Zr2N2S (P-3m1): calculated and measured properties

Volume. In the lab it is 14.43 Å³/atom (diffraction). Calculations give 14.6 Å³/atom with r2SCAN+SOC, 14.69 Å³/atom with PET-OMat-S (machine-learned potential), 13.95 Å³/atom with DFT (LDA), 14.51 Å³/atom with MS2, 14.24 Å³/atom with DFT-PBEsol, 14.3 Å³/atom with WC, 14.42 Å³/atom with DFT-HSE06, 14.49 Å³/atom with r2SCAN+rVV10, 14.2 Å³/atom with PET-OMAD-S (machine-learned potential), 14.34 Å³/atom with HISS, 14.69 Å³/atom with DFT-PBE, 14.57 Å³/atom with PET-MAD-S 1.6 (machine-learned potential), 14.6 Å³/atom with DFT-r2SCAN and 14.48 Å³/atom with MACE-MPA-0+D3(BJ) (machine-learned potential).

Lattice constant c. Experiment gives 6.421 Å (powder, diffraction) and 6.412 Å (diffraction). Calculations give 6.438 Å with DFT-r2SCAN, 6.411 Å with DFT-HSE06 and 6.371 Å with DFT-PBEsol.

Lattice constant a. Measurements give 3.605 Å (powder, diffraction). Calculations give 3.593 Å with DFT-PBEsol, 3.604 Å with DFT-HSE06 and 3.619 Å with DFT-r2SCAN.